Calculated properties

CsCl-type HfPt by DFT-PBEsol => mean atomic volume 17.8 Å^3/atom [expt.: volume = 16.85 Å³/atom (diffraction)]
WMoS4, sheet, +3% uniaxial strain in its plane, at right angles to a shortest lattice vector by HSE06@PBE => VBM depth below vacuum 6.02 eV
Ir5B4 [P6_3/mmc], (0001) in-plane biaxial strain of +3% by DFT-r2SCAN => density of states N(E) averaged over approximately EF ± 0.4 eV 0.380 states/eV per atom
Hf2ZrS6, two-dimensional (2D) nanosheet by DFT-PBEsol => VBM depth below vacuum 6.33 eV